Compound & Space group & System & Method & Remark & Result & observed \\
\hline
orthorhombic CdMg$_{2}$Ir$_{4}$Si & No. 42 & - & DFT (PBEsol) & - & DOS near E$_{F}$ (about ±0.4 eV) 0.435 states/eV per atom; Ir$_{4}$Cd$_{3}$Si–Ir$_{4}$Mg$_{3}$Si mixing energy (I4/mmm endmembers as reference) -29.70 meV/atom & - \\
monoclinic Zn$_{3}$Se$_{2}$Te & No. 9 & (010)-oriented surface, t$_{film}$ = 6.1 Å & HSE12 & - & VBM depth below vacuum 6.36 eV & - \\
monoclinic Zn$_{2}$Y$_{4}$Ge$_{2}$AsN$_{7}$ & No. 6 & two widely spaced dopants & hybrid DFT (HSE06) & - & calculated width of the largest electronic gap close to E$_{F}$ 2.183 eV; calculated ε(lowest unoccupied) − ε(highest occupied) 2.183 eV; pair interaction energy (negative = attractive) 1.136 eV & - \\
thortveitite-type In$_{2}$Ge$_{2}$O$_{7}$ & - & substitutional Pt impurity at the In site (Pt$_\text{In}$), 1-in-6 replacement & rev-vdW-DF2 & - & total spin magnetic moment of the cell 0.999 μ_B; largest atomic spin magnetic moment 0.594 μ_B & - \\
tetragonal Zn$_{3}$LiCo$_{8}$Ge$_{4}$ & No. 139 & - & DFT (r2SCAN) & - & heat of formation 0.03 eV per atom & - \\
monoclinic LaRb$_{3}$Cl$_{6}$ & No. 12 & (010)-oriented surface, t$_{film}$ = 16.0 Å & hybrid DFT (HSE06) & - & surface formation energy 0.11 J m-2 & - \\
orthorhombic perovskite NbKO$_{3}$ & - & substitutional W impurity at the Nb site (W$_\text{Nb}$), 1-in-6 replacement & hybrid DFT (HSE06) & doubtful: it includes the strain energy of another functional's geometry & ΔE$_{sub}$ 3.04 eV & - \\
tetragonal Ir$_{2}$VNb$_{4}$Zr & No. 115 & - & DFT (PBEsol) & - & volume per atom 16.5 Å³ per atom & - \\
orthorhombic ZnHg$_{2}$S$_{3}$ & No. 36 & (010)-oriented surface, t$_{film}$ = 7.0 Å & optB88-vdW & - & VBM depth below vacuum 5.89 eV & - \\
Ba3Zn4Ge2 & C2/m & (110) surface, 16.5 Å film & hybrid DFT (HSE06) & - & calculated band gap 0.00 eV & - \\
Ca2LaTaO6 & R-3 & neutral O vacancy, 30-atom cell, from the pure elements & DFT (PBEsol) & - & formation energy 6.54 eV & - \\
V5Mo4 & I4/mmm & - & r²SCAN+SOC & - & DOS near E$_{F}$ (about ±0.4 eV) 0.949 states/eV per atom & - \\
Sc4InAl & P-6m2 & (11-20) surface, 9.8 Å film & DFT (PBEsol) & - & DOS near E$_{F}$ (about ±0.2 eV) 1.283 states/eV per atom & - \\
monoclinic Zr$_{3}$HfSeTe$_{7}$ & No. 6 & substitutional Bi impurity at the Te site (Bi$_\text{Te}$) (site 5 of 7), 1-in-14 replacement & HISS & - & DOS near E$_{F}$ (about ±0.4 eV) 0.159 states/eV per atom & - \\
orthorhombic AlSiP$_{3}$ & No. 62 & - & DFT (r2SCAN) & - & volume per atom 17.8 Å³ per atom & volume 17.61 Å³/atom (diffraction) \\
tetragonal Zn$_{4}$Cu$_{2}$Mg & No. 139 & neutral Cu vacancy (V$_\text{Cu}$), 28-atom simulation cell & DFT (r2SCAN) & - & average displacement of first-nearest-neighbor atoms away from the defect site -0.028 Å; largest displacement magnitude among host-lattice atoms 0.078 Å & - \\
tetragonal MoNbN & No. 129 & (100)-oriented surface, t$_{film}$ = 7.7 Å & DFT (r2SCAN) & - & surface formation energy 3.28 J m-2 & - \\
tetragonal Y$_{2}$Mg & No. 123 & substitutional Zr impurity at the Y site (Zr$_\text{Y}$) (13-fold site), 1-in-16 replacement & DFT (r2SCAN) & - & DOS near E$_{F}$ (about ±0.4 eV) 1.191 states/eV per atom & - \\
cubic AlIrFeNb & No. 216 & neutral Nb vacancy (V$_\text{Nb}$), 32-atom supercell, elemental reference states & SevenNet-l3i5 (machine-learned potential) & - & formation energy 3.40 eV & - \\
NiAs-type PtSn & P63/mmc & Cu substituting for Sn, 1 in 16 & DFT (r2SCAN) & - & DOS near E$_{F}$ (about ±0.4 eV) 0.349 states/eV per atom & - \\
tetragonal BiLa$_{2}$Te & No. 141 & (001)-oriented surface, t$_{film}$ = 9.7 Å & HISS & doubtful & E$_{vac}$ − E$_{F}$ 3.02 eV & - \\
hexagonal AgMg$_{3}$Ca$_{2}$ & No. 194 & substitutional Pb impurity at the Ag site (Pb$_\text{Ag}$), 1-in-6 replacement & vdW-DF3-opt2 & doubtful: it includes the strain energy of another functional's geometry & ΔE$_{sub}$ -0.40 eV & - \\
trigonal B$_{3}$P$_{2}$Sb & No. 156 & neutral B vacancy (V$_\text{B}$) (site 5 of 6), 48-atom supercell, elemental reference states & DFT (PBEsol) & doubtful & formation energy 3.08 eV & - \\
HfZrCTe & P-3m1 & (11-20) surface, 3.5 Å film & DFT (PBEsol) & - & surface formation energy 1.45 J m-2 & - \\